We ran PBEsol on Ba2BiO6Ta (space group No. 148) (+1% isotropic strain within the (10-10) plane) and found that its strain energy E_s is -0.263 meV/atom and its average of the two in-plane principal stresses (tension taken as positive) is 0.960 GPa. We ran WC on AgGaZr4 (space group No. 97) and found that its mean density of states in a window of roughly ±0.4 eV centred on E_F is 1.200 states/eV per atom. When CuMoRu2 (space group No. 123) is calculated with PBEsol, the lowest zone-center optical phonon frequency (negative if imaginary) is 45.67 cm^-1. When C6PbSi5 (space group No. 25) is calculated with r2SCAN, the ρ_calc is 5.099 g/cm3, the average nearest-neighbor distance is 1.911 Å, the a is 3.169 Å, the cell length b is 9.586 Å, the lattice constant c is 4.499 Å and the mean distance d_avg of the 4 nearest atoms from the Pb site is 2.206 Å. We ran MS-B86bl on Cd3HgSTe3 (space group No. 156) and found that its ΔE_f is -0.4 eV atom⁻¹. When Ba2CdBiAs (space group Cmc21) is calculated with HSE06, the calculated energy band gap is 0.4 eV. We ran HSE06 on BLaPtRh2 (space group No. 123) (with the lattice vectors of YRh2PtB) and found that its mean density of states in a window of roughly ±0.2 eV centred on E_F is 0.081 states/eV per atom. When β-aluminum titanate (uniaxial strain ∥ [001]: +2%) is calculated with HISS, the calculated energy band gap is 5.6 eV. We ran PBEsol on AlMnW (space group No. 107) and found that its second-order elastic constant C13 is 166.5 GPa, its second-order elastic constant C33 is 299.5 GPa, its second-order elastic constant C44 is 132.5 GPa, its Poisson's ratio ν_H in the Hill approximation is 0.266, its aggregate compressional wave velocity V_P is 5.904 km/s and its transverse elastic wave velocity in the polycrystal is 3.332 km/s. When CHf3 (space group No. 71) is calculated with PBEsol, the calculated energy band gap is 0.0 eV. We ran HSE06 on Mg5STe4 (space group No. 82) and found that its conduction-band effective mass is 0.19 m_e. When CuPd (space group No. 12) is calculated with HSE06, the volume per atom is 14 A^3/atom. Measurements on CuPd (Pm-3m) find a volume of 13.34 Å³/atom (diffraction).